Calculated properties

Crystal  Space group  System  measured  Functional  Remark  Result
Li3Ta8Ir8Ga3Sn5  R3m  (11-20) surface  -  r²SCAN  -  workfunction 4.19 eV
barium hafnium nitride (BaHf6N8)  No. 13  -  -  r2SCAN+rVV10  -  K0 166 GPa
cobalt gallium boride (Co21Ga2B6)  No. 225  -  -  r²SCAN  -  enthalpy of formation -0.11 eV atom⁻¹
Li6Ba8Zn2NF23  No. 139  -  -  HSE  -  calculated Eg (with SOC) 4.32 eV
Li2MgB4C4  No. 12  -  -  HSE  -  calculated band gap 1.88 eV
magnesium osmium molybdenum oxide (Mg23OsMo8O48)  No. 146  -  -  HSE  -  net spin moment 0.00 μB per atom
Pr6Dy9H4O15F11  No. 8  -  -  r²SCAN  -  E 167 GPa
copper beryllium indium telluride (CuBe2InTe4)  No. 121  H_i center  -  the study of a defect (r2SCAN, against HSE06's band edges)  -  formation energy of the defect with the Fermi level at mid-gap, under growth conditions that favour it 1.80 eV
Y11AgNb3IO28  No. 3  (10-1) surface  -  r²SCAN  -  surface energy per unit area 0.92 J m⁻²
Ba-Pd compound BaPd  No. 63  -  -  r²SCAN  -  average surface energy of the equilibrium crystal shape 0.47 J m⁻²; fractional area of the dominant set of symmetry-equivalent faces on the Wulff polyhedron 43 %; degree of flatness of the equilibrium particle shape 1.53; elongation of the equilibrium crystal shape 1.03; ECS sphericity 0.86; E_form (5 nm NP) -0.456 eV atom⁻¹
CuBeGaSeS2  No. 9  (010) surface  -  r2SCAN+rVV10  -  surface energy per unit area 0.63 J m⁻²
NbO(PO4)  P21/c  -  -  r²SCAN  -  enthalpy of formation -2.69 eV atom⁻¹
potassium scandium oxide (KSc3O4)  No. 166  -  -  GGA-PBEsol  -  volume per atom 12.0 Å3/atom
aluminum hafnium nitride (AlHf3N2)  No. 194  (10-10) surface  -  r²SCAN  -  surface energy per unit area 1.81 J m⁻²
potassium strontium manganese oxide (KSr5Mn6O18)  No. 193  neutral V_O center, O-rich  -  r²SCAN  -  E_f 0.48 eV
calcium nickel germanide (CaNiGe2)  No. 63  (110) surface  -  r²SCAN  on (110), next to Ni  r2SCAN activation energy for H2 dissociation from the gas phase 0.29 eV; r2SCAN H2* dissociation barrier 0.41 eV; H2 dissociation TS energy (r2SCAN) 0.29 eV
Sr3Ca3CuNi4O15  P1  -  -  r²SCAN  -  enthalpy of formation -2.00 eV atom⁻¹
Cs2KSc9Hf6N18  No. 162  -  -  r²SCAN  -  volume per atom 13.1 Å3/atom
rubidium scandium oxide (RbScO2)  No. 194  -  -  HSE  -  enthalpy of formation -2.77 eV atom⁻¹
Sn3Ta2NbSe3S3  No. 173  -  -  r2SCAN+rVV10  -  enthalpy of formation -0.74 eV atom⁻¹
NbSiO4  No. 141  neutral V_O center, O-rich  -  r²SCAN  -  E_f 5.54 eV
C15 HfCr2  -  (311) surface  -  r²SCAN  -  surface energy per unit area 2.16 J m⁻²
ordered CdTe0.75S0.25  No. 25  -  -  r2SCAN+rVV10  -  volume per atom 31.9 Å3/atom
molybdenum trioxide  No. 197  -  MoO3 (orthorhombic alpha-MoO3, Pnma): smallest direct gap 3.2 eV (nanostructure, diffuse reflectance spectroscopy)  HSE  -  calculated Eg (direct) 2.79 eV
tungsten molybdenum boride (WMo2B2)  No. 127  slab: large  -  RPBE  -  carbon adsorption energy minus oxygen adsorption energy calculated with the RPBE functional 3.12 eV
TlVO2F2  No. 63  -  -  r2SCAN+rVV10  -  volume per atom 16.6 Å3/atom
MgTiMoO6  P312  -  -  r²SCAN  -  net spin moment 0.00 μB per atom
LiSiSe2  No. 2  -  -  r²SCAN  -  calculated band gap 2.08 eV
Ac2Th  I4/mmm  -  -  r2SCAN+rVV10  -  enthalpy of formation 0.09 eV atom⁻¹
magnesium telluride  No. 216  H_i center  -  the study of a defect in DD-RSH-CAM (with r2SCAN's lattice and size correction)  -  donor ionisation energy EC − ED calculated with DD-RSH-CAM 2.02 eV; EA − E_VBM of the defect (DD-RSH-CAM) 1.97 eV; deepest defect level from the nearest band edge (DD-RSH-CAM) 1.97 eV; DD-RSH-CAM defect formation energy of the +1 hydrogen interstitial at the valence band edge (relative to gaseous H2) 0.24 eV
scandium iridium oxide (Sc6IrO12)  No. 148  -  -  r²SCAN  -  volume per atom 11.3 Å3/atom
Bi14GeTcAs8S12  No. 156  -  -  r2SCAN+rVV10  -  maximum on-site magnetic moment 1.92 Bohr magnetons; saturation magnetization 0.00 T; energetic preference for ferromagnetism over the lowest-lying alternative ordering -10 meV per magnetic atom